With r²SCAN+rVV10, we obtain for rhombohedral SnPS₃ (R3̄) a volume of 24 Å³ per atom. As measured, SnPS3 (P21/c) has a volume of 22.66 Å³/atom (diffraction).

With PBE+D3, we obtain for Ga6P2NAs3 (P31m) a volume of 20 Å³ per atom.

Calculations on MgS (F-43m) with PBEsol yield a volume of 23 Å³ per atom. In the lab, MgS (Fm-3m) shows a volume of 17.61 Å³/atom (diffraction).

Calculations on trigonal Cd₂ZnSe₂Te (P3m1) with r2SCAN yield a volume of 29 Å³ per atom.

With PBE, we obtain for orthorhombic Ti₄NbZr₂HfSi₈ (Pmm2) a volume of 16 Å³ per atom.

With SevenNet-0 (machine-learned potential), we obtain for tetragonal Ga₂Cu₂Se₃S (I4/mmm) a volume of 18 Å³ per atom.

Calculations on NaCl-type LuSe with PBE yield a volume of 22 Å³ per atom. Experimentally, it has a volume of 21.67 Å³/atom (diffraction).

With MACE-MPA-0 (machine-learned potential), we obtain for monoclinic CdPbTe₂O₆ (Pm) a volume of 17 Å³ per atom.

With rev-vdW-DF2, we obtain for 1T-HfS₂ a volume of 21 Å³ per atom.

With r²SCAN+rVV10, we obtain for hexagonal Ag₂O a volume of 14 Å³ per atom. Experimentally, Ag2O (Pn-3m) has a volume of 17.98 Å³/atom (diffraction).

Calculations on monoclinic Ga₃InAl₂Sb₆ (C2) with SevenNet-0 (machine-learned potential) yield a volume of 25 Å³ per atom.

Calculations on monoclinic Ge₂SSe (P2₁/m) with rev-vdW-DF2 yield a volume of 22 Å³ per atom.

With BKS (force field), we obtain for orthorhombic tridymite (SiO2) (C2221) a volume of 15 Å³ per atom. Measurements on it find a volume of 15.08 Å³/atom (diffraction).

Calculations on trigonal AlGa₂Sb₃ (P3m1) with LDA yield a volume of 28 Å³ per atom.

Calculations on hexagonal TiO₂ (P6₂22) with SevenNet-0 (machine-learned potential) yield a volume of 20 Å³ per atom. Experiment gives TiO2 (P42/mnm) a volume of 10.40 Å³/atom (diffraction).

Calculations on monoclinic Ti₃CN₂ (C2/m) with SevenNet-l3i5 (machine-learned potential) yield a volume of 10 Å³ per atom.

With PET-OMat-S (machine-learned potential), we obtain for tetragonal CoRuTa₂ (P4/mmm) (remark: not the ground state) a volume of 15 Å³ per atom.

With PBE, we obtain for C14 Mg₂Ca a volume of 28 Å³ per atom. In experiments on Mg2Ca (P63/mmc), the volume is 28.74 Å³/atom (293 K, diffraction).

Calculations on tetragonal AgKLi₂F₄ (I4̄) with PET-MAD-S 1.6 (machine-learned potential) yield a volume of 13 Å³ per atom.

Calculations on orthorhombic MgAgPt (Imma) with LDA yield a volume of 17 Å³ per atom.

With SevenNet-l3i5 (machine-learned potential), we obtain for Ag3Pb (Fm-3m) a volume of 21 Å³ per atom.

Calculations on CaSn3S4 (Pm-3m) with PBE yield a volume of 25 Å³ per atom.

With r2SCAN, we obtain for monoclinic Ga₄AsSb₃ (Cm) a volume of 27 Å³ per atom.

Calculations on GaAlNP (Pmn21) with PET-OMat-S (machine-learned potential) yield a volume of 16 Å³ per atom.

With PBEsol, we obtain for monoclinic Sn₂GeN₄ (P2₁/m) a volume of 15 Å³ per atom.

With PET-OMat-S (machine-learned potential), we obtain for ThCr2Si2-type Co₂SrP₂ a volume of 17 Å³ per atom. Measurements on it find a volume of 16.71 Å³/atom (diffraction).

With MACE-MPA-0 (machine-learned potential), we obtain for trigonal Cd₂HgS₂Se (P3m1) a volume of 28 Å³ per atom.

With SevenNet-l3i5 (machine-learned potential), we obtain for monoclinic GaIn₃N₂As₂ (Pm) a volume of 20 Å³ per atom.

With rigid-ion Morse (force field), we obtain for scheelite-type ZrGeO₄ a volume of 11 Å³ per atom. When it is measured, the volume is 10.41 Å³/atom (diffraction).

With r2SCAN, we obtain for tetragonal HfGe₂TiO₈ (I4̄) a volume of 10 Å³ per atom.

With PET-MAD-S 1.6 (machine-learned potential), we obtain for tetragonal Li₈PNH₂ (I4̄) a volume of 12 Å³ per atom.

Calculations on monoclinic Al₂AsP (Cm) with PBEsol yield a volume of 22 Å³ per atom.